Calculated properties

PBE0 predicts that orthorhombic CsYCdSe3 (space group No. 63) has a volume of 32.3 Å3/atom. Measurements on it find a volume of 30.91 Å³/atom (153 K, diffraction).

HSE06 gives tetragonal thorium oxide telluride (space group No. 129) (remark: it relaxed far from the starting structure) a volume of 24.0 Å3/atom. Experiment gives ThOTe (P4/nmm) a volume of 21.27 Å³/atom (100 K, diffraction).